Computed values

r2SCAN+rVV10 run on ordered In0.5Ga0.5S0.5Se0.5 (P-6m2, No. 187), 4 GPa finished: calculated Eg = 1.19 eV
GGA-PBEsol run on Mg5HgS6 (P3m1) finished: calculated Eg = 1.35 eV
r2SCANh run on ordered AlAs0.75Sb0.25 (R3m, No. 160) finished: calculated Eg = 1.49 eV
LDA run on Si8C7Ge (P3m1, No. 156) finished: calculated Eg = 0.00 eV
HSE06@PBE run on LiNbO3 (C2/m, No. 12), (010) biaxial strain, ε = -2.25% finished: calculated Eg = 5.45 eV [measured: unstrained LiNbO3 (trigonal, R3c): band gap = 4.2 eV (single crystal)]
HSE06@PBE run on Ge2As2Te5 (P-3m1, No. 164), uniaxial strain ε = -0.5% along [11-20] finished: calculated Eg = 0.51 eV
GGA-PBEsol run on Sc2InN3 (Immm, No. 71), (001) biaxial strain, ε = +2.4% finished: calculated Eg = 1.06 eV
GGA-PBEsol run on PbVN2F2 (Pm), on the lattice of HfVN2F2 finished: calculated Eg = 0.00 eV
GGA-PBEsol run on BSb, ultrathin sheet finished: calculated Eg = 0.30 eV
PBE+D3(BJ) run on AsCl5 (P2_1/c, No. 14) finished: calculated Eg = 1.37 eV
GGA-PBE run on MnCuCd2 (P4/mmm, No. 123), (001) biaxial strain, ε = +2.4% finished: calculated Eg = 0.00 eV
GW (G0W0 from PBE) run on AlTaO4 (C2/m, No. 12), (001) biaxial strain, ε = -3.6% finished: calculated Eg = 6.27 eV
HSE06@PBE run on zinc-blende ZnTe finished: calculated Eg = 1.94 eV [measured: band gap = 2.3 eV (300 K)]
GGA-PBEsol run on GaAl2Sb3 (P3m1, No. 156) finished: calculated Eg = 0.48 eV
r²SCAN run on YBa2Cu3O7 (Pmmm, No. 47), under uniaxial strain of +3% in the [100] direction, other dimensions fixed finished: calculated Eg = 0.00 eV
PBEsol0 run on Al3As2Bi (P3m1) finished: calculated Eg = 1.00 eV
HSE run on ScAlO3 (R3c) finished: calculated Eg = 6.69 eV
r2SCAN0 run on Sc2AlN3 (I4/mmm), +3% uniaxial strain along [110], other dimensions held finished: calculated Eg = 2.43 eV
HSE run on BaPbBr6 (R-3m, No. 166) finished: calculated Eg = 0.00 eV
HSE06@PBE run on YGaAl2O6 (R32, No. 155) finished: calculated Eg = 4.36 eV
rev-vdW-DF2 run on Ge2Sc2Te5 (R3m, No. 160), 0.5 GPa finished: calculated Eg = 0.00 eV
PBEsol0 run on w-AlN, lattice parameters set to GaN values finished: calculated Eg = 5.27 eV [measured: unstrained AlN (wurtzite, P63mc): band gap = 6.2 eV (300 K, direct)]
GGA-PBEsol run on ordered In0.5Ga0.5P (Cm, No. 8), 1.5 GPa finished: calculated Eg = 1.12 eV [measured: In0.5Ga0.5P (alloy, F-43m) at ambient pressure: band gap = 1.9 eV (295 K)]
HSE run on SbGa3N2AsP (Cm, No. 8) finished: calculated Eg = 0.00 eV